* molybdenum dinitride [P6_3/mmc, no. 194]: HSE06 calculated minimum direct energy gap 1.58 eV
* Ba2Lu2S5 [Cmc2_1, no. 36]: r2SCAN+rVV10 formation energy from the elements -2.38 eV per atom
* potassium hexaiodotechnetate(IV) [Fm-3m, no. 225]: r2SCAN calculated minimum direct energy gap 1.04 eV
* C4N4S [Cm, no. 8]: r2SCAN+D4 ρ 1.27 g/cm³
* NiMnF4 [I4_1md, no. 109]: r2SCAN+U formation energy from the elements -2.62 eV per atom
* NaFeI2F2 [I4_122, no. 98]: r2SCAN+U largest atom-resolved magnetic moment 3.66 μ_B, Js 0.00 T, ferromagnetic stabilization energy relative to the lowest competing magnetic order -28 meV per magnetic atom
* double perovskite La2MnCrO6: r2SCAN formation energy from the elements -3.09 eV per atom
* Pd4CuHg2Sn [P4/mmm]: r2SCAN formation energy from the elements -0.30 eV per atom
* ScAl2N3 [Cmc2_1, no. 36]: HSE06 calculated minimum direct energy gap 4.20 eV, ρ 3.40 g/cm³, formation energy with respect to competing phases 119 meV atom⁻¹
* Cu4GeO8 [F-43m, no. 216]: r2SCAN largest atom-resolved magnetic moment 0.94 μ_B, Js 0.00 T, ferromagnetic stabilization energy relative to the lowest competing magnetic order -17 meV per magnetic atom
* Cs2KBi [F-43m, no. 216]: r2SCAN atomic volume 47.1 Å^3/atom
* KYSn [Pnma, no. 62]: PBE atomic volume 35.9 Å^3/atom
* PbCu2O3 [Cmme, no. 67]: r2SCAN formation energy from the elements -0.90 eV per atom
* strontium metaniobate [P-31m, no. 162]: r2SCAN atomic volume 14.4 Å^3/atom; vs experiment: SrNb2O6 (P21/c): volume 13.18 Å³/atom (diffraction)
* L12 trinickel silicide: BEEF-vdW magnetization M 0.00 μB per atom
* (11-20)-oriented Pd2Al2Si surface [P-3m1, no. 164]: r2SCAN γ_surf 1.16 J m-2